| Crystal | Space group | Method | Remark | Result | observed |
|---|---|---|---|---|---|
| La₂Pb | P6₃/mmc, No. 194 | PET-OMat-S (machine-learned potential) | - | elastic stiffness coefficient c44 20.75 GPa | - |
| wurtzite InN | P6₃mc, No. 186 | rev-vdW-DF2 | doubtful | elastic stiffness coefficient c44 44.08 GPa; Poisson's ratio (Voigt–Reuss–Hill average) 0.320; estimated Vickers hardness (empirical correlation) 7.631 GPa; polycrystalline P-wave velocity 5.372 km s⁻¹; transverse wave speed c_T in a polycrystalline solid 2.763 km s⁻¹; elastic Debye temperature θ_D 364.4 K | Vickers hardness 11.2 GPa, Debye temperature 660 K (wurtzite, calorimetric, calorimetry); InN (P63mc): C44 55 GPa (film, grazing-incidence inelastic x-ray scattering) |
| Ru₂Co₂Ni | R3m, No. 160 | SevenNet-l3i5 (machine-learned potential) | - | elastic stiffness coefficient c44 66.48 GPa; Poisson's ratio (Voigt–Reuss–Hill average) 0.298; polycrystalline P-wave velocity 5.134 km s⁻¹; transverse wave speed c_T in a polycrystalline solid 2.756 km s⁻¹; elastic Debye temperature θ_D 395.3 K | - |
| Sc₃Y₂N₅ | I4/mmm, No. 139 | MACE-MPA-0 (machine-learned potential) | - | elastic stiffness coefficient c44 149.4 GPa | - |